Calculated properties

When C4Mg3N8Zn (R-3m, rhombohedral) is calculated with DFT (PBEsol), the elastic stiffness constant C44 is 4.68 GPa, the maximum zone-centre vibrational frequency of the computational cell is 2105 cm-1, the ΔH_mix relative to MgCN2 (R-3m) and ZnCN2 (R-3m) is 1.118 meV per atom and the Poisson's ratio ν_H in the Hill approximation is 0.382.
When CoFe2Ni3 (P-3m1, trigonal) is calculated with MACE-MPA-0 (machine-learned potential), the elastic stiffness constant C44 is 72.05 GPa, the Poisson's ratio ν_H in the Hill approximation is 0.310, the longitudinal sound velocity v_l (polycrystalline) is 5.883 km/s, the transverse sound velocity v_t of the polycrystalline aggregate is 3.088 km/s and the θ_D from elastic constants is 458.6 K.
We ran DFT (PBEsol) on rock-salt PuS and found that its elastic stiffness constant C44 is 26.78 GPa, its largest single-site spin moment (m_max) is 4.798 Bohr magnetons, its Poisson's ratio ν_H in the Hill approximation is 0.259, its longitudinal sound velocity v_l (polycrystalline) is 3.777 km/s, its transverse sound velocity v_t of the polycrystalline aggregate is 2.154 km/s and its θ_D from elastic constants is 259.0 K.
When MgScNO (P4/mmm) is calculated with DFT (PBEsol), the elastic stiffness constant C44 is 151.1 GPa, the Poisson's ratio ν_H in the Hill approximation is 0.194, the longitudinal sound velocity v_l (polycrystalline) is 9.736 km/s, the transverse sound velocity v_t of the polycrystalline aggregate is 6.002 km/s and the θ_D from elastic constants is 901.3 K.
When tetragonal AgGaS2 is calculated with DFT-LDA, the elastic stiffness constant C44 is 28.29 GPa, the Poisson's ratio ν_H in the Hill approximation is 0.367, the longitudinal sound velocity v_l (polycrystalline) is 4.739 km/s, the transverse sound velocity v_t of the polycrystalline aggregate is 2.170 km/s and the θ_D from elastic constants is 266.1 K. In the lab, it shows a C44 of 24.1 GPa (chalcopyrite, Brillouin scattering), a Poisson's ratio of 0.37 and a Debye temperature of 255 K.
When PdSnF6 (P-31c) is calculated with SevenNet-0 (machine-learned potential) (remark: doubtful: the cell is unstable against strain in DFT), the elastic stiffness constant C44 is 13.42 GPa and the Poisson's ratio ν_H in the Hill approximation is 0.314.
When Ag3Ti4 (I4/mmm, tetragonal) is calculated with EAM (force field), the elastic stiffness constant C44 is 47.83 GPa, the Poisson's ratio ν_H in the Hill approximation is 0.358, the longitudinal sound velocity v_l (polycrystalline) is 4.442 km/s, the transverse sound velocity v_t of the polycrystalline aggregate is 2.086 km/s and the θ_D from elastic constants is 267.8 K.
When AlCu2Hf (P63/mmc, hexagonal) is calculated with PET-OMat-S (machine-learned potential), the elastic stiffness constant C44 is 71.47 GPa, the Poisson's ratio ν_H in the Hill approximation is 0.268, the longitudinal sound velocity v_l (polycrystalline) is 4.977 km/s, the transverse sound velocity v_t of the polycrystalline aggregate is 2.801 km/s and the θ_D from elastic constants is 374.5 K.
We ran PET-OMat-S (machine-learned potential) on Ag3Co5 (P3m1, trigonal) and found that its elastic stiffness constant C44 is 31.38 GPa and its Poisson's ratio ν_H in the Hill approximation is 0.349.
When Ca3Pd2 (P4/mbm, tetragonal) is calculated with MACE-MPA-0 (machine-learned potential), the elastic stiffness constant C44 is 26.34 GPa, the Poisson's ratio ν_H in the Hill approximation is 0.294, the longitudinal sound velocity v_l (polycrystalline) is 4.060 km/s, the transverse sound velocity v_t of the polycrystalline aggregate is 2.194 km/s and the θ_D from elastic constants is 246.8 K.
When NaAg2TlSe2 (P-3m1) is calculated with DFT (PBEsol), the elastic stiffness constant C44 is 14.40 GPa, the Poisson's ratio ν_H in the Hill approximation is 0.324, the longitudinal sound velocity v_l (polycrystalline) is 2.846 km/s, the transverse sound velocity v_t of the polycrystalline aggregate is 1.452 km/s and the θ_D from elastic constants is 169.3 K.
When AsTa3 (I-4, tetragonal) is calculated with PET-MAD-S 1.6 (machine-learned potential), the elastic stiffness constant C44 is 70.80 GPa, the Poisson's ratio ν_H in the Hill approximation is 0.321, the longitudinal sound velocity v_l (polycrystalline) is 4.419 km/s, the transverse sound velocity v_t of the polycrystalline aggregate is 2.268 km/s and the θ_D from elastic constants is 293.7 K.
We ran PET-OMat-S (machine-learned potential) on Co4Fe4Ni5 (I4/m, tetragonal) and found that its elastic stiffness constant C44 is 117.6 GPa, its Poisson's ratio ν_H in the Hill approximation is 0.314, its longitudinal sound velocity v_l (polycrystalline) is 5.769 km/s, its transverse sound velocity v_t of the polycrystalline aggregate is 3.005 km/s and its θ_D from elastic constants is 448.7 K.
When sellaite (F2Mg) is calculated with GAM, the elastic stiffness constant C44 is 51.34 GPa, the Poisson's ratio ν_H in the Hill approximation is 0.271, the longitudinal sound velocity v_l (polycrystalline) is 7.261 km/s, the transverse sound velocity v_t of the polycrystalline aggregate is 4.070 km/s and the θ_D from elastic constants is 601.6 K. Measurements on it find a C44 of 56.4 GPa (tetragonal, single crystal, 298 K), a Poisson's ratio of 0.269, a longitudinal speed of sound of 7.4 km/s (rutile, polycrystal), a transverse speed of sound of 4.14 km/s (rutile, polycrystal) and a Debye temperature of 602 K (rutile, from elastic constants).
When NV2Zn (R-3m, rhombohedral) is calculated with PET-OMat-S (machine-learned potential), the elastic stiffness constant C44 is 71.86 GPa, the Poisson's ratio ν_H in the Hill approximation is 0.262, the longitudinal sound velocity v_l (polycrystalline) is 6.229 km/s, the transverse sound velocity v_t of the polycrystalline aggregate is 3.535 km/s and the θ_D from elastic constants is 513.0 K.
When B3CGa4Zr8 (R-3m, rhombohedral) is calculated with PET-OMAD-S (machine-learned potential), the elastic stiffness constant C44 is 79.74 GPa, the maximum zone-centre vibrational frequency of the computational cell is 598.4 cm-1, the ΔH_mix relative to Zr2GaC (R-3m) and Zr2GaB (R-3m) is 0.934 meV per atom, the Poisson's ratio ν_H in the Hill approximation is 0.262, the longitudinal sound velocity v_l (polycrystalline) is 5.552 km/s and the transverse sound velocity v_t of the polycrystalline aggregate is 3.152 km/s.
We ran MACE-MPA-0 (machine-learned potential) on Ni12AgSn3 (P4/mmm) and found that its elastic stiffness constant C44 is 101.8 GPa and its Poisson's ratio ν_H in the Hill approximation is 0.299.
When Ni4ZnAl3 (P4/mmm) is calculated with SevenNet-0 (machine-learned potential), the elastic stiffness constant C44 is 62.86 GPa and the Poisson's ratio ν_H in the Hill approximation is 0.406.
When Mg6IrZn (I4/mmm) is calculated with PET-OMat-S (machine-learned potential), the elastic stiffness constant C44 is 52.19 GPa and the Poisson's ratio ν_H in the Hill approximation is 0.298.
When ordered Hf0.8Zr0.2Fe (P4/mmm, tetragonal) is calculated with MACE-MPA-0 (machine-learned potential), the elastic stiffness constant C44 is 67.80 GPa, the Poisson's ratio ν_H in the Hill approximation is 0.271, the longitudinal sound velocity v_l (polycrystalline) is 4.639 km/s, the transverse sound velocity v_t of the polycrystalline aggregate is 2.601 km/s and the θ_D from elastic constants is 345.6 K.
When TiMnSb (P4/nmm) is calculated with PET-OMat-S (machine-learned potential), the elastic stiffness constant C44 is 37.62 GPa, the Poisson's ratio ν_H in the Hill approximation is 0.277, the longitudinal sound velocity v_l (polycrystalline) is 4.946 km/s, the transverse sound velocity v_t of the polycrystalline aggregate is 2.747 km/s and the θ_D from elastic constants is 351.5 K.
We ran MACE-MPA-0 (machine-learned potential) on Ir3V (P63/mmc, hexagonal) and found that its elastic stiffness constant C44 is 148.3 GPa, its Poisson's ratio ν_H in the Hill approximation is 0.274, its longitudinal sound velocity v_l (polycrystalline) is 5.640 km/s, its transverse sound velocity v_t of the polycrystalline aggregate is 3.146 km/s and its θ_D from elastic constants is 432.3 K.
When HfSe2 (R-3m, rhombohedral) is calculated with PET-MAD-S 1.6+D3(BJ) (machine-learned potential), the elastic stiffness constant C44 is 6.32 GPa and the Poisson's ratio ν_H in the Hill approximation is 0.256.
We ran SevenNet-0 (machine-learned potential) on InLa4Zn2 (R-3m, rhombohedral) and found that its elastic stiffness constant C44 is 8.50 GPa, its Poisson's ratio ν_H in the Hill approximation is 0.379, its longitudinal sound velocity v_l (polycrystalline) is 2.771 km/s, its transverse sound velocity v_t of the polycrystalline aggregate is 1.222 km/s and its θ_D from elastic constants is 130.4 K.